DFT results

According to HSE06, on the structure from r2SCAN+rVV10, of the electrons alone, at long wavelengths, Li9Br7Cl2 (Fm-3m) has a HSE06 birefringence of 0.000 and a refractive index from the HSE06 hybrid functional of 1.784.
At the G₀W₀@r2SCAN (with r2SCAN's spin-orbit coupling added) level, monoclinic GeB₂O₃(OH)₂ (Cm, No. 8) shows a calculated direct QP gap (G₀W₀+SOC) of 7.41 eV and a calculated energy of the minimum direct gap above Eg in G₀W₀ with SO coupling of 0.10 eV.
At the HSE06 hybrid DFT level, trigonal Mg₂Al₂Se₄S (P3̄m1, No. 164) shows a calculated min. direct gap of 2.32 eV.
At the r2SCAN+D4 level, orthorhombic AgICl₄ (Ibam, No. 72) shows a Vzz(I) of -178.63 10²¹ V/m², an I quadrupolar asymmetry parameter ηQ of 0.02 and a highest pure quadrupole resonance frequency of iodine-127 of 891.4 MHz.
At the r2SCAN meta-GGA level, tetragonal zinc cyanamide (I4̄m2, No. 119) shows a calculated min. direct gap of 4.02 eV.
According to rev-vdW-DF2, monoclinic IBrCl (P2₁/c, No. 14) has a ρ_calc of 4.15 g/cc and an energy relative to competing phases of 40 meV per atom.
At the HSE06 hybrid DFT level, orthorhombic BeICl (Cmmm, No. 65) shows a calculated bandgap of 5.27 eV.
According to r2SCAN meta-GGA, LiCu2Sn (P63/mmc) has a room-temperature resistivity of 7.4 micro-ohm cm.
According to r2SCAN+rVV10, CrSeCl (Pmmn) has a DOS effective mass of electrons mde of 2.19 m_0, an effective electron mass mn* in the direction of lowest mass of 0.21 m_0, an effective electron mass mn* in the direction of largest mass of 11.54 m_0, a CB to CB+1 separation ΔE at the CBM k-point of 0.20 eV, a DOS effective mass md* for holes of 0.88 m_0 and a smallest principal effective mass of holes of 0.26 m_0.
At the r2SCAN meta-GGA level, LN-type zinc metatitanate shows a net spin moment of 0.00 μB/atom.
At the r2SCAN meta-GGA level, CrSbS3 (Pnma) (remark: the magnetic order is undecided) shows a net spin moment of 0.60 μB/atom.
At the r2SCAN meta-GGA level, InAsF6 (R-3) shows a net spin moment of 0.00 μB/atom.
At the r2SCAN meta-GGA level, Ni4PdGaAs (P4/mmm) shows a V/N of 12.6 Å3/atom.
At the r2SCAN meta-GGA level, orthorhombic Hf₂BeSi (hafnium beryllium silicide) (Pmn2₁, No. 31) shows a highest Γ-point phonon frequency without LO–TO splitting of 609 cm⁻¹, a lowest optical phonon frequency of 106 cm⁻¹ and a root-mean-square vibrational frequency of 326 cm⁻¹.
At the HSE06 hybrid DFT level, rhombohedral SrZnInP₂ (strontium zinc indium phosphide) (R3̄m, No. 166) shows a calculated bandgap of 1.38 eV.
At the DFT (PBEsol) level, tetragonal CaIn₂Sn intermetallic (P4/mmm, No. 123) shows an E_form of -0.40 eV per atom.
According to rev-vdW-DF2, monoclinic Ti₃Sn₄Ge₂F₂₄ (P2₁/c, No. 14) has a ρ_calc of 4.14 g/cc and an energy relative to competing phases of -4 meV per atom.
According to r2SCAN meta-GGA, orthorhombic Ga₃SbSe₂Br₂ (Imm2, No. 44) has a V/N of 30.1 Å3/atom.
At the HSE06 hybrid DFT level, triclinic CuIn₂Si₂As₅ (P1, No. 1) shows a V/N of 23.5 Å3/atom.
According to r2SCAN+rVV10, for the best-conducting or the mean polarisation, rhombohedral niobium ditelluride (R3̄m, No. 166) has a lowest plasmon energy ħω_p (highest-conductivity or averaged polarization) of 18.23 eV.
At the r2SCAN meta-GGA level, tetragonal CaGaSiH (P4/nmm, No. 129) shows a V/N of 16.9 Å3/atom. When CaGaSiH (P3m1) is measured, the volume is 17.26 Å³/atom (diffraction).
According to r2SCAN meta-GGA, SrTa2O6 (P-31m) (no spin) has a V/N of 14.4 Å3/atom. In the lab, SrTa2O6 (Pnma) shows a volume of 13.12 Å³/atom (diffraction).
According to r2SCAN meta-GGA, tetragonal HoThSbO₂ (I4mm, No. 107) (remark: 4f levels left out) has a calculated bandgap of 0.86 eV.
At the DFT (PBEsol) level, rhombohedral Li₃Ir₂ intermetallic (R3̄m, No. 166) shows an E_form of -0.08 eV per atom.
At the r2SCAN meta-GGA level, triclinic AuSbI₃Br (P1, No. 1) shows a ρ_calc of 5.27 g/cc and a cohesive energy of 2.16 eV per atom.
According to r2SCAN meta-GGA, NaCu3S2 (Fd-3m) has a ρ_calc of 4.43 g/cc, an energy relative to competing phases of 51 meV per atom and a cohesive energy of 3.60 eV per atom.
According to r2SCAN+rVV10 with independent particles and r2SCAN+rVV10's gap, where absorption reaches 1 per μm, hexagonal SrAs (strontium arsenide) (P6̄2m, No. 189) (remark: by direct transitions alone, 1.27 eV above the indirect gap) has a threshold energy hν for an absorption coefficient of 1 per micron of 1.58 eV.
At the r2SCAN meta-GGA level, PtTe2 (P-3m1) shows a r2SCAN square-wire resistivity ρ (w = 8 nm, T = 300 K) of 63.1 micro-ohm cm.
According to r2SCAN meta-GGA, InGa2Se3 (Cm) has an E_form of -0.68 eV per atom.
At the r2SCAN meta-GGA level, tetragonal LaOs₂Ge₂ (lanthanum osmium germanide) (I4/mmm, No. 139) shows a minimum over directions of the r2SCAN phonon-limited resistivity ρ at 300 K of 15.16 micro-ohm cm, a maximum-to-minimum directional resistivity ratio from the r²SCAN functional of 2.34, an electrical resistivity due to phonon scattering at 77 K, calculated with Ziman's formula and the r2SCAN functional of 4.58 micro-ohm cm, a temperature coefficient of resistivity (TCR) due to electron-phonon scattering at 300 K, calculated with r2SCAN of 0.352 % per K, a Drude relaxation time at 300 K of 11.6 fs and a r2SCAN plasma frequency of 4.14 eV.
According to r2SCAN meta-GGA, orthorhombic K₄BaSi₃O₉ (Ama2, No. 40) has an E_form of -2.75 eV per atom.
At the r2SCAN meta-GGA level, orthorhombic KSnAsTe (Pca2₁, No. 29) shows a net spin moment of 0.00 μB/atom.